First-principles data

Cr1 In1 O2 in R-3m, rhombohedral, +0.5% biaxial strain in the (11-20) plane by optB88-vdW -> calculated energy gap 0.00 eV
B1 C1 Sc1 in P6_3/mmc, hexagonal by PET-OMat-S (machine-learned potential) -> ΔEf -0.63 eV per atom
ordered Mg0.5Zn0.5Cu in Cmmm, orthorhombic, on the lattice of MgPd2Zn by r²SCAN -> mean nearest-neighbour (NN) spacing 2.678 angstrom, mean Cu-site bond distance (CN = 12) 2.775 angstrom
wurtzite BP in P63mc by optB86b-vdW -> average volume per atom 11.7 Å³ per atom; vs observed: BP (F-43m): volume = 11.77 Å³/atom (diffraction)
Cd3 Li1 O4 Rb1 in Cm, monoclinic by HSE12s -> calculated minimum direct band gap 2.330 eV
Be1 Te5 Zn4 in I-4m2, tetragonal by r²SCAN (remark: without LO-TO splitting) -> maximum zone-center phonon frequency (no LO-TO splitting) 454 cm⁻¹
ordered Ge0.25Si0.75 in I-42d, tetragonal by PBEsol -> ΔEf 0.01 eV per atom
Ca4N2ClI in P-6m2, -3% uniaxial strain along [11-20], other dimensions held by r²SCAN -> strain energy per atom 8.042 meV/atom, uniaxial stress σ (positive in tension) -4.258 GPa
W3Ti in Ama2 by PBEsol+DMFT -> largest paramagnetic-state d-shell local moment at long times 0.113 μ_B, maximum short-time (τ = 0) d-shell moment 1.588 μ_B, quasiparticle mass enhancement 1/Z 1.044
rock-salt strontium monoxide in Fm-3m, cubic, +1.2% biaxial strain in the (110) plane by HSE12s -> calculated minimum direct band gap 5.103 eV; vs observed: unstrained SrO (NaCl type, Fm-3m): smallest direct gap = 5.79 eV (single crystal, 2 K, direct gap at X point)
RbKCu2Se2 in P-3m1 by LDA -> calculated energy gap 0.49 eV
BeZn3SSe3 in P3m1 by PBEsol -> lowest q = 0 optical phonon frequency ν_opt (minus sign if imaginary) 45.72 cm⁻¹, mean electronic dielectric constant ε∞ 6.616, zero-frequency electronic refractive index (directional average) 2.572, refractive index difference ne − no 0.047
Nb1 Pt1 in P4/mmm, tetragonal by PET-OMat-S (machine-learned potential) -> average volume per atom 16.5 Å³ per atom
ordered SnS1.5Te0.5 in C2/m, monoclinic by optB86b-vdW (remark: doubtful: it includes the strain energy of another functional's geometry) -> ΔEf -0.40 eV per atom
In1 Mg5 Pd1 in P4/mmm, tetragonal by PBEsol -> lowest q = 0 optical phonon frequency ν_opt (minus sign if imaginary) 95.27 cm⁻¹, ab-plane electron-phonon resistivity at room temperature 6.442 micro-ohm cm, phonon contribution to the c-axis resistivity at room temperature 8.353 micro-ohm cm, λ 0.251, electronic MFP λe (T = 300 K) 19.54 nm
I5 K1 Li3 Tl1 in Cm, monoclinic by PBEsol -> bulk modulus B0 15 GPa
Sc3Co2Ni in P4/mmm by PBEsol -> average volume per atom 14.8 Å³ per atom
Mo1 N2 Ta3 in P3m1, trigonal by PBEsol -> average volume per atom 12.9 Å³ per atom
Al2 As3 In3 Sb2 in R3m, rhombohedral by HSE06 -> calculated energy gap 0.18 eV
Br4 In1 K2 Tl1 in P2/m, monoclinic by PBEsol (remark: doubtful) -> hole eff. mass (directional harmonic avg.) 1.402 m_0
Al5 As4 Ga2 Sb3 in R3m, rhombohedral by optB86b-vdW (remark: doubtful: it includes the strain energy of another functional's geometry) -> ΔEf -0.28 eV per atom
Ca1 Li2 S4 Si1 in I-42m, tetragonal by PET-MAD-S 1.6 (machine-learned potential) -> C44 27.88 GPa, Poisson's ratio (Hill) 0.278, longitudinal sound velocity vl (polycrystalline) 5.916 km s⁻¹, speed of sound (shear waves, polycrystal) 3.280 km s⁻¹, θD from elastic constants 405.5 K
Al1 Bi1 In4 P4 in Imm2, orthorhombic by optB86b-vdW -> average volume per atom 26.9 Å³ per atom
Pd1 Zr8 in I4/mmm, tetragonal by r2SCAN+SOC -> DOS near EF (about ±0.2 eV) 1.381 states/eV per atom
Hf1 O1 Ti2 in Cmmm, orthorhombic by r²SCAN -> unit-cell edge length a 4.629 angstrom, lattice constant b 8.332 angstrom, c-axis lattice parameter 3.008 angstrom, crystal density 8.310 g/cm3, mean nearest-neighbour (NN) spacing 2.139 angstrom
As3 Ga7 P3 Sb1 in R3m, rhombohedral, +2.4% uniaxial strain along [0001] by r²SCAN -> average volume per atom 22.8 Å³ per atom
As2 S1 Sc3 in Immm, orthorhombic by MS0 (remark: doubtful: the average over energy may be far from the value at the Fermi level itself, and can even change the other way) -> DOS near EF (about ±0.2 eV) 0.280 states/eV per atom
Cl6 Cs2 In1 Li1 in P-3m1, trigonal by r²SCAN -> lowest q = 0 optical phonon frequency ν_opt (minus sign if imaginary) 36.12 cm⁻¹
Mo3 Nb4 Ru1 in Pmmm, orthorhombic by MACE-MPA-0 (machine-learned potential) (remark: without LO-TO splitting) -> maximum zone-center phonon frequency (no LO-TO splitting) 239 cm⁻¹
TaCuNi in P63/mmc by r²SCAN -> out-of-plane (c-axis) ρλ product 6.010 10⁻¹⁶ Ω m²
Fe3GaPb2 in P6/mmm by HSE12 -> magnetic moment per atom 0.00 μ_B/atom
Ti2Ir2NiCuAl2 in P-4m2 by optB86b-vdW -> average volume per atom 13.8 Å³ per atom